Computed values

* MgInF5 in C2/c: DFT (r2SCAN) shear modulus 42 GPa, Young's modulus 109 GPa
* Mn3N in P6322, #182, (11-21)-oriented surface: DFT (r2SCAN) surface energy 1.58 J/m2
* Rb2Sr2GeNb2O10 in I4mm, #107: DFT (r2SCAN) formation energy -2.68 eV/atom
* MoGa3Al in R-3m, #166: DFT (r2SCAN) formation energy -0.15 eV/atom
* Ni2Pt in P4/mmm, #123: DFT (r2SCAN) shear modulus 89 GPa, Young's modulus 236 GPa
* Cs2HgRu(CN)6 in Fm-3m, #225: DFT (r2SCAN) magnetic moment 0.00 μB/atom
* NaTl3Cr2V2Cl12 in P1, (100) surface: DFT (r2SCAN) surface energy 0.13 J/m2
* V4Os in P42/mmc, #131: DFT (r2SCAN) bulk modulus 245 GPa
* CsTa6Si6N15F in P-6, #174: DFT (r2SCAN) formation energy -1.32 eV/atom
* AsPSe3 in P21/c, #14: an optimally tuned hybrid (PBE-based, with a spin-orbit correction) theoretical excess of the least direct gap over the band gap, by the optimally tuned hybrid 0.17 eV
* Sc2Si3 in Cmcm, #63: DFT (r2SCAN) shear modulus 49 GPa, Young's modulus 126 GPa
* orthorhombic yttrium fluoride: r2SCAN+rVV10 formation energy -4.54 eV/atom [measured: formation enthalpy = -1718.8 kJ/mol (298 K)]
* Pd2PtGa in P4/mbm, #127: DFT (r2SCAN) density 13.41 g/cm³, cohesive energy 4.66 eV/atom, states at Fermi level 0.633 per eV per atom
* KS4 in C2: r2SCAN+rVV10 magnetic moment 0.00 μB/atom
* ordered In0.5Al0.5Sb0.125As0.875 in P2221, #17: r2SCAN+rVV10 density 4.84 g/cm³, cohesive energy 3.54 eV/atom
* PrAg16Ga8Al7Se32 in P-4, #81: HSEsol (remark: 4f moments left out) magnetic moment 0.00 μB/atom
* Ca3Gd9Al13Si7O44N4 in C2, #5: a calculation of Ce³⁺'s light (PBEsol ΔSCF and a learned potential's force constants) width of each of Ce³⁺'s two emission bands at 300 K 265 meV
* HoScOs4 in P63mc, (20-23) surface: DFT (r2SCAN) surface energy 2.54 J/m2
* Fe2Al5 in P63/mmc, #194, (11-20)-oriented surface: DFT (r2SCAN) surface energy 1.64 J/m2
* Sr6ScAl(BO3)6 in R-3, #148: hybrid DFT (HSE06) theoretical least direct gap 6.92 eV, theoretical band gap with spin-orbit coupling 6.89 eV
* GaSiS in R-3m: hybrid DFT (HSE06) theoretical band gap 1.76 eV
* ScZr23N32 in Pm: DFT (r2SCAN) energy above competing phases 28 meV/atom
* PbO in Ibam: r2SCAN+rVV10 density 9.58 g/cm³, energy above competing phases 9 meV/atom, cohesive energy 4.24 eV/atom [measured: PbO (litharge (tetragonal), P4/nmm): density = 9.3 g/cm³; PbO (phase not stated): cohesive energy = 661.5 kJ/mol (standard enthalpy of atomisation at 298 K)]
* ordered Ti13Ta1.5Nb1.5N16 in R3m, #160: DFT (r2SCAN) formation energy -1.78 eV/atom